Calculated properties

We ran r2SCAN on InBNAs (P3m1) (remark: doubtful) and found that its density of states within about 0.2 eV of the Fermi level is 0.296 states/eV per atom and its mean Fermi velocity is 8.286 10⁵ m/s.
When HgZn$_{3}$Se$_{4}$ (Pm) ((010) plane strained biaxially by -0.5%) is calculated with PBEsol, the lattice constant a is 6.653 Å, the lattice constant b is 4.074 Å, the lattice constant c is 7.023 Å, the density is 6.215 g/cm³, the mean distance to the nearest neighbour is 2.460 Å and the shortest distance from Se to its first shell of neighbours is 2.410 Å.
We ran PBEsol on Al$_{2}$Ga$_{4}$PAs$_{5}$ (P3m1) and found that its volume is 22 Å³ per atom.
We ran PBEsol on Ni$_{5}$PtFeMn (P4/mmm) and found that its lattice constant a is 3.593 Å, its lattice constant c is 7.112 Å, its density is 10.84 g/cm³, its mean distance to the nearest neighbour is 2.506 Å, its shortest distance from Ni to its first shell of neighbours is 2.494 Å and its longest distance from Ni to its first shell of neighbours is 2.561 Å.
We ran LDA on CuIrAs$_{2}$I$_{2}$ (P2$_{1}$/c) (under 8 GPa pressure) and found that its density of states within about 0.4 eV of the Fermi level is 0.438 states/eV per atom.
When SrAl2TiO6 (P4/mmm) (on the lattice of SrAl2HfO6) is calculated with LDA, the theoretical smallest direct gap is 0.867 eV.
We ran PBE on Pd (Fm-3m) and found that its density of states within about 0.2 eV of the Fermi level is 2.248 states/eV per atom and its mean Fermi velocity is 2.794 10⁵ m/s.
When BeLiP (P4/nmm) ((001) plane strained biaxially by +1%) is calculated with PBE, the lattice constant a is 3.641 Å, the lattice constant c is 5.969 Å, the density is 1.969 g/cm³, the mean distance to the nearest neighbour is 2.349 Å, the shortest distance from P to its first shell of neighbours is 2.237 Å and the longest distance from P to its first shell of neighbours is 2.237 Å. In the lab, unstrained BeLiP (anti-PbFCl type, P4/nmm) shows a density of 1.98 g/cm³. In the lab, unstrained BeLiP (P4/nmm) shows a = 3.617, c = 6.032 Å.